MgCu₂ (space group I4/mmm) / DFT (r2SCAN) (remark: doubtful: it includes the strain energy of another functional's geometry) / formation energy -0.02 eV atom⁻¹; vs expt.: MgCu2 (Fd-3m): formation enthalpy = -34.79 kJ/mol (powder, solution calorimetry in liquid aluminium)
Pb₃ZrHf₂O₉ (space group P4mm) / hybrid DFT (HSE06) / calculated energy band gap 3.30 eV